When an isolated sheet of Bi$_{2}$Te$_{2}$S is calculated with DFT (PBE), the conduction band minimum below the vacuum level is 4.6 eV.
We ran optB88-vdW on Ti3Co2NiSi3 in Amm2 (+2.25% biaxial strain in the (001) plane) and found that its D(E) averaged from about 0.2 eV below to about 0.2 eV above E$_{F}$ is 0.795 states/eV per atom.
We ran revTPSS on rhombohedral Fe$_{2}$PBr in R$\bar{3}$m, No. 166 (P = 9 GPa) (remark: doubtful) and found that its D(E) averaged from about 0.2 eV below to about 0.2 eV above E$_{F}$ is 0.268 states/eV per atom and its spin polarization near the Fermi level is -42.26 %.
We ran PET-OMat-S (machine-learned potential) on Mg3ZnO4 in Cmmm (-2.4% uniaxial strain along [010]) and found that its lowest Γ-point phonon frequency excluding acoustic modes (imaginary reported as negative) is 134.0 1/cm.
We ran DFT (PBE) on cubic Ag (elemental silver) in Fm$\bar{3}$m, No. 225 and found that its unit-cell parameter a is 4.144 Å, its mass per unit volume is 10.06 g/cm3, its average nearest-neighbor distance is 2.931 Å, its smallest first-neighbour distance of silver is 2.931 Å and its distance from Ag to its farthest first-shell neighbor is 2.931 Å. As measured, it has a = 4.07 Å and a density of 10.5 g/cm³ (bulk).
We ran GLLB-SC on monoclinic ordered Hf$_{0.5}$Ti$_{0.5}$GeO$_{4}$ in C2/m, No. 12 (ε$_{biax}$ = -1% in the (010) plane) and found that its average electron effective mass is 0.57 m_0.
We ran DFT (r2SCAN) on Sc3InAlN5 in Cm and found that its calculated direct gap E$_{g}$,dir is 1.815 eV.
When zinc-blende Si$_{0.5}$Ge$_{0.5}$ is calculated with optB88-vdW, the average electron effective mass is 0.26 m_0.
We ran PBE+U on orthorhombic ordered Mg$_{0.25}$Zn$_{0.75}$O in Pmm2, No. 25 (ε_[100] = +1.6%, uniaxial) and found that its atomic volume is 12 Å³ per atom.
We ran PBE+D3(BJ) on trigonal ReMoS$_{4}$ in P$\bar{3}$m1, No. 164 (P = 6 GPa) and found that its D(E) averaged from about 0.4 eV below to about 0.4 eV above E$_{F}$ is 0.415 states/eV per atom.
We ran DFT (PBE) on rhombohedral ordered Ga$_{0.5}$Al$_{0.5}$Sb in R3m, No. 160 and found that its elastic stiffness c33 is 95.33 GPa, its elastic stiffness c44 is 25.51 GPa, its Poisson's ratio (Voigt–Reuss–Hill average) is 0.245, its empirically predicted hardness H$_{V}$ is 4.356 GPa, its longitudinal sound speed in the polycrystalline material is 4.268 km/s and its transverse sound velocity v$_{t}$ of the polycrystalline aggregate is 2.482 km/s. When Ga0.5Al0.5Sb (alloy, F-43m) is measured, the Knoop hardness is 335 kgf/mm² (polycrystal).
When tetragonal ordered Sn$_{0.25}$Si$_{0.25}$Ge$_{0.5}$ in I$\bar{4}$2d, No. 122 (ε$_{biax}$ = -2% in the (001) plane) is calculated with DFT (PBEsol), the atomic volume is 24 Å³ per atom.
When trigonal Zr$_{3}$S$_{4}$Se$_{2}$ in P$\bar{3}$m1, No. 164 is calculated with optB88-vdW, the atomic volume is 24 Å³ per atom.
We ran DFT (PBEsol) on Y2PCl2F in Pmmm and found that its ΔE$_{f}$ is -2.1 eV per atom.
We ran DFT (r2SCAN) on cubic barium titanium oxide (ε$_{biax}$ = +1.2% in the (001) plane) and found that its elastic strain energy is 3.509 meV per atom and its mean in-plane stress (negative in compression) is 3.920 GPa.
We ran PBEsol+D3(BJ) on orthorhombic ordered GaSb$_{0.5}$As$_{1.5}$ in Imm2, No. 44 and found that its D(E) averaged from about 0.2 eV below to about 0.2 eV above E$_{F}$ is 0.204 states/eV per atom.
When hexagonal ZnPbS$_{2}$ in P$\bar{6}$m2, No. 187 is calculated with rev-vdW-DF2, the mass per unit volume is 5.047 g/cm3, the average nearest-neighbor distance is 2.475 Å, the unit-cell parameter a is 3.880 Å and the average nearest-neighbor distance at the 3-coordinate S site is 2.475 Å.
We ran PBE0@PBE on Ca4Bi2O in I4/mmm and found that its calculated direct gap E$_{g}$,dir is 2.592 eV.
When monoclinic lanthanum tantalate in P2$_{1}$/c, No. 14 (ε_[010] = +0.5%, uniaxial) is calculated with DFT (r2SCAN), the m$_{h}$* (harmonic average over directions) is 2.031 m_0, the elastic strain energy is 0.185 meV per atom and the stress along the uniaxial loading direction (positive for tension) is 1.005 GPa.
We ran DFT (PBEsol) on rhombohedral ordered SnSi$_{1.5}$Ge$_{1.5}$C in R3m, No. 160 (ε$_{biax}$ = -1.2% in the (0001) plane) and found that its calculated band gap E$_{g}$ is 0.0 eV.
When rhombohedral ordered Ga$_{0.5}$Al$_{0.5}$P in R3m, No. 160 (sheared by +3.6% between the [0001] and [1$\bar{1}$00] axes) is calculated with DFT (PBE) (remark: doubtful: the cell may not be fully relaxed), the elastic strain energy is 3.577 meV per atom and the τ$_{shear}$ is 1.321 GPa.
When cubic Ni$_{3}$Ti in Pm$\bar{3}$m, No. 221 (in the TiPt$_{3}$ lattice) is calculated with DFT (PBEsol), the average nearest-neighbor distance is 2.756 Å and the average nearest-neighbor distance at the 12-coordinate Ni site is 2.756 Å.
We ran DFT (PBEsol) on triclinic WNb$_{2}$TaO$_{8}$ in P$\bar{1}$, No. 2 (ε_[010] = -2%, uniaxial) and found that its atomic volume is 11 Å³ per atom.
When orthorhombic SrZrO$_{3}$ (strontium zirconium oxide) in Imma, No. 74 is calculated with PET-OMat-S+D3(BJ) (machine-learned potential), the atomic volume is 14 Å³ per atom. Experimentally, SrZrO3 (Pnma) has a volume of 13.79 Å³/atom (diffraction).
We ran SCAN on tetragonal Al$_{2}$CoRh in P4/mmm, No. 123 (ε_[100] = -0.75%, uniaxial) and found that its D(E) averaged from about 0.2 eV below to about 0.2 eV above E$_{F}$ is 0.331 states/eV per atom and its Fermi-surface average of v$_{F}$ is 3.745 10⁵ m/s.
We ran rVV10 on tetragonal ordered Hg$_{0.5}$Zn$_{0.5}$SnSe$_{2}$ in P4/nmm, No. 129 and found that its atomic volume is 28 Å³ per atom.
We ran DFT (PBEsol) on Sr2CaSn3O9 in P4/mmm (at 4.5 GPa) and found that its calculated direct gap E$_{g}$,dir is 2.706 eV.
When hexagonal VTi$_{7}$ in P$\bar{6}$m2, No. 187 is calculated with DFT (PBEsol), the atomic volume is 16 Å³ per atom.
We ran DFT (PBE) on trirutile WCr$_{2}$O$_{6}$ (non-spin-polarized) and found that its calculated band gap E$_{g}$ is 0.0 eV.
When a sheet of WS2 (+1.6% uniaxial strain in its plane, at right angles to a shortest lattice vector) is calculated with DFT (PBEsol), the VBM depth below vacuum is 5.8 eV.
We ran DFT (r2SCAN) on rock-salt ZnO in Fm-3m and found that its unit-cell parameter a is 4.268 Å, its mass per unit volume is 6.951 g/cm3 and its average nearest-neighbor distance is 2.134 Å. Experiment gives it a = 4.28 Å (powder, energy-dispersive synchrotron X-ray diffraction) and a density of 6.91 g/cm³ (rock salt).
We ran vdW-DF on orthorhombic Ta$_{2}$LiAgO$_{6}$ in Cmmm, No. 65 (P = 4 GPa) and found that its average electron effective mass is 0.43 m_0.